Computed values

compound & space group & system & method & volume [Å³ per atom] & expt. \\
\hline
Re$_{4}$As$_{6}$S$_{3}$ & R3m & +2% uniaxial strain along [11-20] & MACE-MPA-0 (machine-learned potential) & 20 & - \\
CuIn$_{2}$GeO$_{6}$ & P$\bar{6}$m2 & - & MACE-MPA-0 (machine-learned potential) & 12 & - \\
ordered Ti$_{0.5}$Zr$_{0.5}$N & P4/mmm & at 8 GPa & r2SCAN & 11 & - \\
CaPd$_{2}$As$_{2}$ & I4/mmm & -1.5% biaxial strain in the (001) plane & PET-OMat-S (machine-learned potential) & 19 & - \\
CoAl$_{3}$ & P4/mmm & +2.4% uniaxial strain along [100] & PET-OMat-S (machine-learned potential) & 14 & - \\
CsO & Immm & - & r2SCAN & 26 & volume 26.11 Å³/atom (diffraction) \\
ZrTiN & Cmmm & -1% uniaxial strain along [010] & PET-OMAD-S (machine-learned potential) & 14 & - \\
Cu$_{3}$TeS$_{3}$Cl & R3m & +0.5% biaxial strain in the (11-20) plane & SevenNet-0 (machine-learned potential) & 21 & unstrained Cu3TeS3Cl (R3m): volume 20.34 Å³/atom (293 K, diffraction) \\
Sr$_{2}$HfSnO$_{6}$ & P4/m & at 8 GPa & PBEsol & 13 & - \\
B2 MgY & Pm-3m & - & PBEsol & 27 & volume 27.37 Å³/atom (diffraction) \\
Ti$_{2}$NbVN$_{4}$ & C2/m & +3.6% biaxial strain in the (001) plane & PET-MAD-S 1.6 (machine-learned potential) & 10 & - \\
BaVO$_{3}$ & P1 & - & PBE+U & 14 & - \\
W$_{2}$TeO$_{9}$ & Cmmm & - & PBE & 15 & - \\
C15 ScAl2 & Fd-3m & +1.5% biaxial strain in the (001) plane & r2SCAN & 18 & - \\
Hf2SnGeO8 & P2 & - & PET-OMat-S (machine-learned potential) & 13 & - \\
Ga$_{3}$Al$_{3}$AsP$_{5}$ & P1 & - & GFN1-xTB (tight binding) & 22 & - \\
anatase TiO$_{2}$ & I4$_{1}$/amd & -3% biaxial strain in the (001) plane & PBE & 12 & unstrained TiO2 (I41/amd): volume 11.17 Å³/atom (diffraction) \\
Al3P2As & Pmm2 & - & GFN1-xTB (tight binding) & 21 & - \\
ordered Ge$_{0.25}$Si$_{0.75}$C & P3m1 & at 20 GPa & CHGNet 0.3.0 (machine-learned potential) & 10 & - \\
ordered W$_{0.5}$Mo$_{0.5}$Se$_{2}$ & P$\bar{6}$m2 & at 4.5 GPa & optB88-vdW & 20 & - \\
YScN$_{2}$ & P4/mmm & +2% uniaxial strain along [110] & PBEsol & 13 & - \\
SnGeS2 & R-3m & - & PBEsol & 21 & - \\
BaPbZr$_{2}$O$_{6}$ & Amm2 & +4.5% biaxial strain in the (001) plane & PBEsol & 15 & - \\
Al$_{2}$CS & P3m1 & - & PBE+D3(BJ) & 15 & - \\
InN & F-43m & +2% biaxial strain in the (111) plane & r2SCAN & 16 & unstrained InN (P63mc): volume 15.39 Å³/atom (diffraction) \\
Ru$_{3}$IrO$_{8}$ & C2/m & -0.75% biaxial strain in the (001) plane & r2SCAN & 10 & - \\
ordered NbAs$_{0.5}$P$_{0.5}$ & Pc & +1.5% biaxial strain in the (001) plane & PBEsol & 17 & - \\
wurtzite CuCl & P63mc & -2% uniaxial strain along [11-20] & PBE+D4 & 19 & unstrained CuCl (P63mc): volume 21.25 Å³/atom (diffraction) \\
Nb$_{4}$CN$_{3}$ & P$\bar{6}$m2 & - & PBEsol & 11 & - \\
ordered AlSe$_{0.5}$S$_{0.5}$ & P$\bar{3}$m1 & - & PBE+D3(BJ) & 23 & - \\
HfZrTi2S8 & C2/m & - & PBE & 22 & - \\
ordered Mo$_{0.5}$W$_{0.5}$Te$_{2}$ & P$\bar{3}$m1 & - & rev-vdW-DF2 & 26 & - \\